Calculated properties

| crystal | space group | system | measured | method | remark | result |
|---|---|---|---|---|---|---|
| W3MoS8 | Imm2 | -1% uniaxial strain along [100] | - | GFN1-xTB (tight binding) | doubtful | mean electron effective mass 1.34 m_e |
| LuGaYN3 | Imm2 | - | - | PET-OMAD-S (machine-learned potential) | - | lowest optical phonon at the zone centre (negative if imaginary) -160.7 cm⁻¹ |
| ZnSiO$_{3}$ (zinc metasilicate) | R3m, No. 160 | - | ZnSiO3 (C2/c): volume 11.05 Å³/atom (diffraction) | rev-vdW-DF2 | - | volume 10.6 Å³/atom |
| ordered Al$_{0.75}$Ga$_{0.25}$N | Pm$\bar{3}$m, No. 221 | - | - | GGA-PBEsol | - | volume 8.6 Å³/atom |
| ScBa2Au3O7 | Pmmm | at 8 GPa | - | GGA-PBE | - | volume 15.0 Å³/atom |
| ordered Sn$_{0.5}$Ge$_{0.25}$Si$_{0.25}$O$_{2}$ | P2/m, No. 10 | (001) in-plane biaxial strain of -3% | - | GGA-PBEsol | - | energy relative to the unstrained cell 19.11 meV/atom; mean in-plane stress, positive in tension -9.594 GPa |
| Mn$_{2}$Ga$_{2}$O$_{5}$ | Ima2, No. 46 | - | - | r²SCAN | - | net magnetic moment 0.00 μB/atom |
| ZrTi$_{2}$PdSi$_{4}$ | Pm, No. 6 | ε_[010] = -1.5%, uniaxial | - | GGA-PBEsol | - | lattice constant a 4.962 Å; lattice constant b 3.615 Å; lattice constant c 6.870 Å; density 5.468 g/cm³; mean distance to the nearest neighbour 2.465 Å; shortest distance from Ti to its first shell of neighbours 2.519 Å |